| Crystal | Space group | System | Method | Remark | Result | experiment |
|---|---|---|---|---|---|---|
| Ga<sub>8</sub>Sn intermetallic | #139 | - | OFR2 | - | calculated band gap 0.00 eV | - |
| yttrium nickel germanide (Y<sub>2</sub>NiGe<sub>6</sub>) | #38 | (010) slab, 5.9 Å thick film | HSE06 | - | work function 4.27 eV | - |
| barium strontium titanium oxide (BaSr<sub>5</sub>TiO<sub>8</sub>) | #123 | middle dopant pair | rev-vdW-DF2+U | doubtful: it includes the strain energy of another functional's geometry | interaction energy of the pair (negative for attraction) 0.005 eV | - |
| cesium bromide (CsBr<sub>3</sub>) | #166 | - | HSE06 | - | energy of formation -1.07 eV per atom | CsBr3 (Pnma): formation enthalpy -432.6 kJ/mol (298.15 K, National Bureau of Standards evaluation of measurements) |
| LuFe4Ge2 | - | (100) film, about 10 Å thick | r²SCAN | - | density of states within about 0.2 eV of the Fermi level 0.809 states/eV per atom; spin polarisation near the Fermi level -17.93 %; largest spin moment on one atom 2.690 μB | - |
| Cs2 Cu2 S1 Se1 | #38 | (010) slab, 10.7 Å thick film | vdW-DF3-opt1 | - | calculated smallest direct gap 0.958 eV | - |
| SrPtIn | P213 | - | HISS | - | calculated band gap 0.00 eV | - |
| ZrIrCuAl intermetallic | #216 | neutral Ir vacancy, 32-atom simulation cell, with respect to the elemental phases | MACE-MPA-0 (machine-learned potential) | - | defect formation energy 2.01 eV | - |
| indium gallium selenide (In<sub>2</sub>GaSe<sub>3</sub>) | #12 | Hg-on-In substitution (next to 1 In and 3 Se), substitution level 1/12 | rVV10 | - | calculated widest gap near the Fermi level 0.543 eV; calculated gap between filled and empty levels 0.000 eV | - |
| SrLaGa<sub>2</sub> intermetallic | #11 | (010) slab, 6.5 Å thick film | r²SCAN+SOC | doubtful: it includes the strain energy of another functional's geometry | surface energy 0.84 J/m² | - |
| Sc<sub>3</sub>RuAg<sub>2</sub> intermetallic | #123 | (110) slab, 9.2 Å thick film | r²SCAN | - | surface energy 1.47 J/m² | - |
| Ca<sub>5</sub>Cu<sub>2</sub>Cd intermetallic | #69 | - | HSE06 | - | density of states within about 0.4 eV of the Fermi level 0.552 states/eV per atom | - |